InPO4 [I-4]
functional: GGA-PBEsol
bulk modulus: 18 GPa
measured: InPO4 (Cmcm): bulk modulus 97 GPa (powder, synchrotron XRD in a diamond anvil cell)

Zn4Sn3GeN8 [P1], at 5 GPa
functional: r²SCAN
computed band gap: 0.96 eV

In3GaN2As2 [Cm], +1% (010) biaxial strain
functional: r²SCAN
volume: 20.1 Å³ per atom

Ba3AsBr3 [Pm-3m]
functional: optB88-vdW
bulk modulus: 33 GPa

ordered Hf5Zn0.5Cd0.5 [I4/mmm]
functional: HSEsol
computed band gap: 0.00 eV

Rb2ZrClI3Br2 [Cm], uniaxially strained by +3% along [001]
functional: GGA-PBEsol
lowest optical phonon at the zone centre (negative if imaginary): 17.66 cm⁻¹
mean electronic relative permittivity: 3.904
long-wavelength refractive index (mean over directions): 1.976

Pb4GeSn3 [P-43m]
functional: GGA-PBEsol
lowest optical phonon at the zone centre (negative if imaginary): 16.18 cm⁻¹

TaRu3Ge2 [P4/mmm], +1.6% [001] uniaxial strain, lateral dimensions fixed
functional: GGA-PBEsol
remark: doubtful
energy relative to the unstrained cell: 4.188 meV/atom

Hf2CoN [Cmcm], -2.4% uniaxial strain along [010], other dimensions held
functional: PET-MAD-S 1.6 (machine-learned potential)
energy relative to the unstrained cell: 8.711 meV/atom
uniaxial stress, positive in tension: -8.671 GPa

CuPt-ordered InSb0.5As0.5
functional: GGA-PBEsol
volume: 31.4 Å³ per atom

NbMn4Mg [F-43m]
functional: r²SCAN
density: 5.539 g/cm³
mean distance to the nearest neighbour: 2.736 Å
lattice constant a: 7.393 Å
mean distance from the Mg site to its 16 nearest neighbours: 3.103 Å

SrMg2PtZn [I4mm]
functional: PET-OMat-S (machine-learned potential)
volume: 23.3 Å³ per atom

BaSeO4 [I4_1/amd], at the lattice parameters of SrSeO4
functional: HSE06
computed smallest direct gap: 6.534 eV

NiGa [Cmcm]
functional: HSE06
remark: without LO-TO splitting
top optical phonon: 260 cm⁻¹

LuSbI6 [C2]
functional: LDA
mean electron mass: 0.98 electron masses

Al4PAs2Sb [Pmm2]
functional: MS1
mean electron mass: 0.30 electron masses